First-principles data

crystal	space group	case	functional	result	experimental value
Heusler MnFe2Si	-	+1.6% equibiaxial strain in (110)	DFT (LDA)	magnetic moment 0.75 μB per atom	unstrained MnFe2Si (Fm-3m): saturation moment per atom 0.575 μB (saturation magnetization)
Mg3CdB8	P6/mmm, No. 191	-	MACE-MPA-0 (machine-learned potential)	shear modulus (Hill average) 88.45 GPa; Young's modulus (Hill average) 225.8 GPa; elastic constant C11 383.9 GPa; elastic constant C12 112.1 GPa; elastic constant C13 60.81 GPa; elastic constant C33 300.3 GPa	-
KBC	P63/mmc, No. 194	-	HSEsol	calculated smallest direct gap 1.575 eV; median energy of the optical transitions 3.567 eV	-
HfVS2Te2	P-6m2, No. 187	-	rVV10	volume 24.3 Å³ per atom	-